Calculated properties

Q: What does r2SCAN meta-GGA give for YPtAlGe in Cmcm?
A: The formation energy per atom is -1.09 eV per atom.

Task: estimate the PET-OMat-S+D3(BJ) (machine-learned potential) result for copper(I) cyanide in P6mm (+1.2% (11$\bar{2}$0) biaxial strain).
Answer: atomic volume 14.5 Å³/atom

Task: estimate the DFT-LDA result for ordered Ba$_{1.5}$Sr$_{0.5}$WO$_{3}$F$_{4}$ in P1 (remark: doubtful).
Answer: directionally averaged hole effective mass (harmonic mean) 2.401 m₀

Task: estimate the r2SCAN meta-GGA result for Ca3WO6 in P21/c (at 4.5 GPa).
Answer: atomic volume 12.6 Å³/atom
In experiments on Ca3WO6 (P21/c) at ambient pressure, the volume is 12.91 Å³/atom (diffraction).

Task: estimate the TM result for PdS$_{5}$ in C2/m.
Answer: average electron effective mass 0.32 m₀

Task: estimate the DFT (PBEsol) result for CsRb2IrO4 in I-4m2.
Answer: net spin moment 0.25 μB/atom

Task: estimate the PBEsol+DMFT result for PtCo$_{4}$Ni$_{3}$ in P3m1.
Answer: largest screened d-shell local moment in the paramagnetic phase 1.001 μ_B, largest instantaneous d-electron local moment 1.694 μ_B and ratio of the quasiparticle effective mass to the band mass 2.390

Q: What does PET-OMat-S (machine-learned potential) give for Ta$_{4}$Mn in I4/m?
A: The formation energy per atom is -0.07 eV per atom.

Task: estimate the BEEF-vdW result for Co$_{7}$Cu in Fm$\bar{3}$m.
Answer: formation energy per atom 0.08 eV per atom

Q: What does DD-PBE0 give for KMgCuS$_{2}$ in P2/c?
A: The calculated E$_{gap}$ is 4.13 eV.

Q: What does vdW-DF give for an atomically thin sheet of InSbGeTe$_{4}$ (remark: doubtful)?
A: The EA is 4.27 eV.

Q: What does r2SCAN meta-GGA give for Ru5Ni3 in Im-3m?
A: The formation energy per atom is 0.38 eV per atom.

Task: estimate the TASK result for GaAlSbAs in Pmm2.
Answer: 50th-percentile optical transition energy 4.713 eV

Q: What does MACE-MPA-0 (machine-learned potential) give for nickel niobate in Cmmm (remark: not the ground state)?
A: The atomic volume is 11.9 Å³/atom.
In the lab, NiNb2O6 (Pbcn) shows a volume of 11.16 Å³/atom (diffraction).

Task: estimate the HSE06+D3 result for ordered Ga$_{0.75}$Al$_{0.25}$Se$_{0.75}$S$_{0.25}$ in P3m1 (+1.5% (0001) biaxial strain).
Answer: a-axis lattice constant 3.764 Å, c 32.35 Å, crystallographic density D$_{x}$ 4.226 g cm⁻³, average nearest-neighbor distance ⟨d$_{NN}$⟩ 2.436 Å, d$_{min}$(Ga–first shell) 2.383 Å and longest Ga–neighbour distance in the first coordination sphere 2.502 Å

Q: What does AM05 give for CrPt$_{4}$RhP in P4/mmm (remark: doubtful: it includes the strain energy of another functional's geometry)?
A: The formation energy per atom is -0.31 eV per atom.